DFT results

1. spinel CuTi₂S₄: LDA average volume per atom 17 Å^3/atom [experimental value: volume = 17.89 Å³/atom (293 K, diffraction)]
2. 1T-TaSe₂, -2.25% biaxial (0001) strain at constant perpendicular cell length: LDA density of states within about 0.2 eV of the Fermi energy 0.436 states/eV per atom, average band velocity magnitude at EF 6.676 10⁵ m/s, strain energy Es 13.36 meV atom⁻¹, mean biaxial stress (tension positive) -4.826 GPa
3. B1-MoN [Fm-3m]: r²SCAN+rVV10 (remark: doubtful: it includes the strain energy of another functional's geometry) total energy with respect to the NiAs structure type 408.8 meV atom⁻¹
4. PtCuGe₂ [Pnnm]: r²SCAN density of states within about 0.2 eV of the Fermi energy 0.316 states/eV per atom
5. MgYAuPb [F4̄3m], +2% biaxial strain parallel to (001): PBE lowest Γ-point phonon frequency excluding acoustic modes (imaginary reported as negative) 53.44 cm^-1
6. K₂AgLuCl₆ [Fm3̄m], P = 4 GPa: PBE lattice parameter along the a axis 10.21 angstrom, ρ_calc 3.578 g/cc, mean nearest-neighbour (NN) spacing 2.744 angstrom, minimum first-shell distance around K 3.611 angstrom, maximum first-shell K–neighbour separation r_max 3.611 angstrom, relative volume variation -10.93 %
7. ordered Ba₀.₅Sr₀.₅TaO₃ [Amm2], ε_[100] = +0.8%, uniaxial: PBEsol (remark: doubtful) density of states at the Fermi level 0.242 states/eV per atom
8. AuIn₂ [Fm3̄m]: SevenNet-0 (machine-learned potential) lowest Γ-point phonon frequency excluding acoustic modes (imaginary reported as negative) 85.26 cm^-1
9. GeSi₁₁ [R3]: LDA ΔHf 0.0 eV per atom
10. ordered Ba₀.₅Sr₀.₅HfO₃ [P4/mmm], ε_[010] = -1%, uniaxial: PBE+D3(BJ)-ATM average electron effective mass 0.48 m_0
11. beta-CoGa, ε_[111] = -0.8%, uniaxial: PBE lattice parameter along the a axis 2.878 angstrom, ρ_calc 8.966 g/cc, mean nearest-neighbour (NN) spacing 2.475 angstrom, minimum first-shell distance around Co 2.475 angstrom, maximum first-shell Co–neighbour separation r_max 2.498 angstrom, mean transverse strain ε_trans 0.200 % [experimental value: unstrained CoGa (CsCl type, Pm-3m): a = 2.882 Å]
12. Ni2In-type FeNiGe, +2.4% biaxial strain parallel to (112̄0): MACE-MPA-0 (machine-learned potential) strain energy Es 8.845 meV atom⁻¹, mean biaxial stress (tension positive) 4.519 GPa
13. Mn₃AgN [P4̄m2]: vdW-DF-cx density of states within about 0.4 eV of the Fermi energy 0.833 states/eV per atom, maximum spin magnetic moment on a single atom 2.934 Bohr magnetons [experimental value: Mn3AgN (Pm-3m): ordered moment = 3.1 μB (for Mn, at 4.2 K)]
14. BaSrTiSnO₆ [Pmmm], P = 2.5 GPa: r²SCAN (remark: doubtful) average electron effective mass 3.34 m_0
15. ordered HfSe₀.₇₅S₁.₂₅, atomically thin sheet, +2.4% equibiaxial in-plane strain: HSE06@PBE computed band gap 1.9 eV
16. Cu₂GaN₂I [I4̄m2], in the Cu₂AlN₂I lattice: WC density of states within about 0.2 eV of the Fermi energy 0.439 states/eV per atom